First-principles data

formula  symmetry  case  functional  remark  result  observed
CsBa2SnS4Cl  P21/c  structure from r2SCAN with the rVV10 vdW correction  HISS  -  calculated energy gap 4.28 eV  CsBa2SnS4Cl (α, monoclinic): band gap 2.6 eV
MnB4  P21/c  -  PBE+D3  -  shear modulus of a randomly oriented polycrystal 251 GPa; E_iso 584 GPa; isotropic Poisson's ratio 0.162; single-crystal elastic constant C11 551 GPa; single-crystal elastic constant C12 92.6 GPa; single-crystal elastic constant C13 109 GPa  -
ZnSc2S4 thiospinel  -  -  revTPSS  -  a 10.499 angstrom  a = 10.483 Å (spinel)
LaB4  P4/mbm  -  HSE06+D3  -  a 7.216 angstrom; c-axis lattice parameter 4.130 angstrom  a = 7.3, c = 4.17 Å (ThB4 type)
Sn2P2Se6  P21/c  structure from r2SCAN with the rVV10 vdW correction  PBE0  -  calculated energy gap 2.34 eV  band gap 1.73 eV (single crystal)
Li2B4O7  I41cd  -  MS2  -  mean atomic volume 9.0 Å3/atom  volume 8.85 Å³/atom (diffraction)
Li2Pd3B  P4332  -  vdW-DF3-opt2  -  longitudinal sound velocity 4.77 km s⁻¹; transverse speed of sound 2.08 km s⁻¹; Debye temperature 293 K  Debye temperature 221 K (cubic, calorimetric, low-temperature fit, normal state at 7 T, heat capacity)
antifluorite Mg2Pb  -  -  LAK  -  shear modulus of a randomly oriented polycrystal 27.2 GPa; E_iso 64.9 GPa; isotropic Poisson's ratio 0.192; single-crystal elastic constant C11 64.9 GPa; single-crystal elastic constant C12 20.2 GPa; single-crystal elastic constant C13 20.2 GPa  shear modulus 28.3 GPa, Young's modulus 68.2 GPa, Poisson's ratio 0.21, C11 71.7 GPa, C12 22.1 GPa
matlockite-type PbBrF  -  -  r2SCAN  -  a 4.177 angstrom; c-axis lattice parameter 7.746 angstrom  a = 4.18, c = 7.59 Å
gamma-CuBr  -  -  PBE0  -  calculated smallest valence-to-conduction band separation at the same k-point 2.84 eV  band gap 2.94 eV (298 K)
orthorhombic perovskite NdScO3  -  structure relaxed with r2SCAN+D4  r2SCAN  -  electronic part of the relative permittivity (ε_el) 4.53  -
alpha-BeH2  -  -  r2SCANh, Reuss's bound, as under hydrostatic pressure  -  K_0 26 GPa  -
wurtzite CdSe  P63mc  -  LDA  the highest of several in any direction  LO(Γ) frequency 205 1/cm  zone-centre LO phonon 210 cm⁻¹ (bulk, Raman)
CsBiGeS4  P21/c  structure from r2SCAN with the rVV10 vdW correction  B3LYP  -  calculated smallest valence-to-conduction band separation at the same k-point 3.14 eV  -
Na2ZnSn2S6  Fdd2  structure from r2SCAN with the rVV10 vdW correction  QSGW with the vertex  -  calculated energy gap 3.72 eV  band gap 2.71 eV (orthorhombic)
chalcopyrite CuFeS2  -  -  PBE0  without LO-TO splitting  highest Γ-point phonon frequency 358 1/cm  -
BiMn2O5  Pbam  -  r2SCAN+rVV10  -  mean atomic volume 11.4 Å3/atom  volume 11.59 Å³/atom (diffraction)
YAB (YAl3(BO3)4)  R32  -  HSE06+D3  -  heat of formation -3.01 eV/atom  -
hübnerite (MnWO4)  -  structure from r2SCAN with a Hubbard U correction  CAM-B3LYP  -  calculated energy gap 6.36 eV  -
HgIn2S4 thiospinel  -  -  r2SCAN  -  a 10.940 angstrom  a = 10.812 Å
BaGa2Si2O8  C2/c  -  RPBE  -  a 13.797 angstrom; lattice constant b 13.537 angstrom; c-axis lattice parameter 8.930 angstrom; interaxial angle β 100.69 deg  -
KSbSe2  P-1  -  r2SCAN0  -  calculated energy gap 2.98 eV  -
chalcopyrite AgInS2  -  -  HSE06  -  heat of formation -0.56 eV/atom  -
Cu12Sb4S13  I-43m  -  revTPSS  -  net spin moment 0.05 μB per atom  -
η-AuSn4  Ccce  -  HSE06  -  heat of formation 0.00 eV/atom  AuSn4 (η, Aea2): formation enthalpy -38.7 kJ/mol (273 K)
Ca2Mg5Si8O22(OH)2  C2/m  -  HSE06+D3  -  calculated energy gap 7.00 eV  -
ferroelectric LiTaO3  R3c  -  revPBE  -  longitudinal sound velocity 5.42 km s⁻¹; transverse speed of sound 3.24 km s⁻¹; Debye temperature 478 K  longitudinal speed of sound 6.16 km/s, transverse speed of sound 3.6 km/s, Debye temperature 452 K (single crystal, diffraction)
NaCl-type LuN  -  -  PBE  -  mean atomic volume 13.6 Å3/atom  volume 13.53 Å³/atom (diffraction)
CuAs2O4  P42/mbc  -  HSE06+D3  -  a 8.537 angstrom; c-axis lattice parameter 5.527 angstrom  a = 8.592, c = 5.573 Å (diffraction)
K4Ge(P2S6)2  C2/c  -  PBE0  -  heat of formation -0.75 eV/atom  -
hcp Sc  P63/mmc  -  vdW-DF3-opt2  -  single-crystal elastic constant C33 106 GPa; single-crystal elastic constant C44 31.6 GPa; single-crystal elastic constant C66 33.5 GPa  C33 107 GPa (hexagonal, single crystal, 298 K), C44 27.5 GPa (single crystal, 300 K), C66 26.8 GPa (hcp, single crystal, 298 K)
monoclinic WO2  -  -  r2SCAN+rVV10  -  μ_spin(W) 0.00 Bohr magnetons  -